Q: What does PBE0@PBE give for Al2As3Ga (11-20) in P3m1, trigonal (8.0 Å thick)?
A: The calculated smallest direct gap is 2.737 eV.

Q: What does LDA give for c-Si (1 1 1) (9.4 Å film with H-terminated surfaces)?
A: The calculated smallest direct gap is 1.732 eV.
In experiments on bulk Si (diamond, Fd-3m), the smallest direct gap is 3.4 eV (approximate).

Q: What does PBEsol give for the (11-20) surface of MgGeN2 in R3m (9.6 Å film)?
A: The calculated smallest direct gap is 0.762 eV.
Measurements on MgGeN2 (Pna21) find a band gap of 4.28 eV (film, optical transmittance).

Q: What does r2SCAN give for MgO2Zn (0 1 0) in Pmc21, orthorhombic (16.8 Å thick)?
A: The calculated smallest direct gap is 2.166 eV.
When MgO2Zn (alloy, P63mc) is measured, the band gap is 4.5 eV (film).

Q: What does HSE06@PBE give for HfZrSe4 in P21/m?
A: The calculated smallest direct gap is 1.125 eV.

Task: estimate the HSE06@PBE result for Cd2SSe (11-20) in P3m1, trigonal (8.4 Å thick).
Answer: calculated smallest direct gap 2.575 eV

Q: What does PBE give for CuLuS2 (11-20) in P3m1, trigonal (3.8 Å thick)?
A: The calculated smallest direct gap is 2.175 eV.

Q: What does HSE06@PBE give for a nanosheet of S3SeW2 in Cm, monoclinic (1 monolayer)?
A: The calculated smallest direct gap is 2.311 eV.

Q: What does SCAN give for NNbO (1 0 0) in I41md, tetragonal (5.9 Å thick)?
A: The calculated smallest direct gap is 1.586 eV.
In experiments on NNbO (P21/c), the band gap is 2.3 eV (film, 40 nm, (100) face, absorption edge from transmittance and reflectance).

Task: estimate the HSE06@PBE result for a sheet of MoO3-II in P21/m (1 layer).
Answer: calculated smallest direct gap 4.151 eV
In the lab, MoO3 (orthorhombic alpha-MoO3, Pnma) shows a smallest direct gap of 3.2 eV (nanostructure, diffuse reflectance spectroscopy).

Q: What does LDA give for AsIn3P2 (11-20) in P3m1, trigonal (4.2 Å thick)?
A: The calculated smallest direct gap is 1.692 eV.

Task: estimate the PBEsol result for CdNa2Se4Sn (0 1 0) in C2/m, monoclinic (8.0 Å thick).
Answer: calculated smallest direct gap 1.512 eV

Q: What does HSE06@PBE give for the (100) surface of GeSi3 in Pmn21 (3.9 Å film, hydrogen-capped)?
A: The calculated smallest direct gap is 4.037 eV.

Task: estimate the PBEsol result for Al3As2Sb (1 0 0) in Imm2, orthorhombic (4.1 Å thick).
Answer: calculated smallest direct gap 1.792 eV

Task: estimate the HSE03 result for a nanosheet of Sb2SeTe2 in R3m, rhombohedral (1 monolayer).
Answer: calculated smallest direct gap 1.083 eV
Experimentally, bulk Sb2SeTe2 (alloy, R-3m) has a band gap of 0.42 eV (98 K, FTIR).

Task: estimate the r2SCAN result for the (100) surface of Si4C in I-4m2 (3.5 Å film).
Answer: calculated smallest direct gap 0.435 eV

Q: What does PBE0@PBE give for a nanosheet of CdS2Sn in R3m, rhombohedral (1 monolayer)?
A: The calculated smallest direct gap is 2.382 eV.

Task: estimate the HSE06@PBE result for anatase HfO2 (0 0 1) (13.1 Å thick).
Answer: calculated smallest direct gap 5.590 eV
Experimentally, bulk HfO2 (monoclinic, P21/c) has a smallest direct gap of 5.61 eV (powder, 300 K, diffuse reflectance).

Task: estimate the HSE06@PBE result for a (100)-oriented film of Al2O3 (approximately 12 Å thick, with Ga on the outermost Al sites).
Answer: calculated smallest direct gap 5.583 eV

Q: What does r2SCAN+D3(BJ) give for SSb6Se4Te4 in Cm, monoclinic?
A: The calculated smallest direct gap is 0.385 eV.

Task: estimate the HSE06@PBE result for HfO4Zr (1 1 0) in I41/a, tetragonal (5.3 Å thick).
Answer: calculated smallest direct gap 4.703 eV

Q: What does HSE06@PBE give for the (110) surface of zinc-blende AlP in F-43m (11.7 Å film)?
A: The calculated smallest direct gap is 2.493 eV.
Experimentally, bulk AlP (zincblende, F-43m) has a smallest direct gap of 3.62 eV (298 K).

Task: estimate the HSEsol result for CaMgS2 (10-10) in R-3m, rhombohedral (5.6 Å thick).
Answer: calculated smallest direct gap 2.991 eV

Task: estimate the PBE+D3(BJ) result for a nanosheet of Sb2Te3 in Pnma, orthorhombic (thickness of 2 layers).
Answer: calculated smallest direct gap 0.636 eV

Task: estimate the HSE06@PBE result for GaInSSe in R3m, rhombohedral.
Answer: calculated smallest direct gap 1.321 eV

Q: What does LDA give for the (1 1 0) surface of thortveitite (O7Sc2Si2) (5.1 Å thick)?
A: The calculated smallest direct gap is 3.509 eV.

Task: estimate the PBE result for O5Sn2Zn (0 0 1) in Cmcm, orthorhombic (10.3 Å thick).
Answer: calculated smallest direct gap 0.831 eV

Q: What does HSE06 give for CoGaNa2O4 (0 1 0) in C2/m, monoclinic (7.3 Å thick) (remark: doubtful: the step to a band edge, which was taken from another method's bands, may not hold here)?
A: The calculated smallest direct gap is 2.626 eV.

Task: estimate the r2SCAN+D3(BJ) result for a nanosheet of GaInSeTe in P3m1, trigonal (thickness of 4 layers).
Answer: calculated smallest direct gap 0.583 eV

Q: What does PBEsol give for As2Ga3Sb in I-4m2, tetragonal (remark: doubtful: the gap is so narrow that the bands may be crossed or inverted)?
A: The calculated smallest direct gap is 0.025 eV.

Q: What does HSE06@PBE give for Cl2CsNa in R-3m, rhombohedral?
A: The calculated smallest direct gap is 5.849 eV.

Task: estimate the revPBE result for a (001)-oriented film of PbTe (approximately 10 Å thick, with Sn on the outermost Pb sites).
Answer: calculated smallest direct gap 0.368 eV